DFT results

We ran PET-MAD-S 1.6 (machine-learned potential) on BaAlTe2F (P4/mmm) and found that its single-crystal elastic constant C44 is 38.16 GPa, its Poisson's ratio (Hill) is 0.227, its aggregate compressional wave velocity VP is 4.209 km s⁻¹, its vt (polycrystal) is 2.502 km s⁻¹ and its elastic Debye temperature θD is 278.3 K.
We ran MS0 on Ag4In4S6TeSe (P1) and found that its calculated lowest direct band-gap energy E_dir is 0.615 eV.
We ran hybrid DFT (HSE06) on orthorhombic Mo5Hf (#65) (in the VMo5 lattice) and found that its calculated band-gap energy is 0.00 eV.
When C4H10Br2CuN10 (P-1) at ambient pressure is measured, the volume is 11.06 Å³/atom (295 K, diffraction). When triclinic C4H10Br2CuN10 (#2) (under 2 GPa) is calculated with MACE-MPA-0+D3(BJ) (machine-learned potential), the cell volume per atom is 10.7 Å³/atom.
We ran DFT (PBEsol) on monoclinic WYN3 (#11) and found that its bulk modulus is 95 GPa.
When monoclinic ordered K2PtTe1.5Se0.5 (#8) is calculated with DFT (r2SCAN), the harmonic mean of the directional hole effective masses is 1.421 m₀.
When cubic SnCo (#221) (in the CoAl lattice) is calculated with r2SCAN-L (remark: doubtful), the maximum local spin moment is 0.016 Bohr magnetons.
We ran SevenNet-l3i5 (machine-learned potential) on trigonal ordered Zr0.75Ti0.25Bi (#156) and found that its shear modulus (VRH average) is 17.09 GPa, its polycrystalline Young's modulus (Hill) is 47.47 GPa, its single-crystal elastic constant C11 is 77.24 GPa, its single-crystal elastic constant C12 is 65.77 GPa, its single-crystal elastic constant C13 is 69.20 GPa and its single-crystal elastic constant C33 is 78.90 GPa.
When trigonal Ti2TaS4Se2 (#156) is calculated with r2SCAN+D3(BJ) (remark: doubtful: it includes the strain energy of another functional's geometry), the heat of formation is -1.25 eV per atom.
We ran DFT (r2SCAN) on La2CoAg (P21/m) (-1.5% uniaxial strain along [010]) and found that its cell volume per atom is 25.3 Å³/atom.
When monoclinic ordered ZnSiSb0.5P0.5As (#5) is calculated with hybrid DFT (HSE06), the calculated band-gap energy is 1.45 eV.
When hexagonal Ni5Li (#189) is calculated with MS0, the density of electronic states g(E) within roughly 0.2 eV on either side of the Fermi level is 0.949 states/eV per atom, the DOS spin polarization near EF is -67.77 % and the maximum local spin moment is 0.729 Bohr magnetons.
We ran DFT (r2SCAN) on trigonal ordered CdS0.5Se0.5 (#156) and found that its me* is 0.12 m₀.
We ran PBEsol+SOC on trigonal Hf2VTiS8 (#164) and found that its net magnetization is 0.08 Bohr magnetons per atom.
When orthorhombic Cr5Ta (#65) is calculated with DFT (PBEsol), the heat of formation is 0.06 eV per atom.
We ran hybrid DFT (HSE06) on trigonal Al2FeTi4O (#164) (remark: doubtful: a missing or small moment may come from starting with too little spin, or none) and found that its maximum local spin moment is 0.009 Bohr magnetons.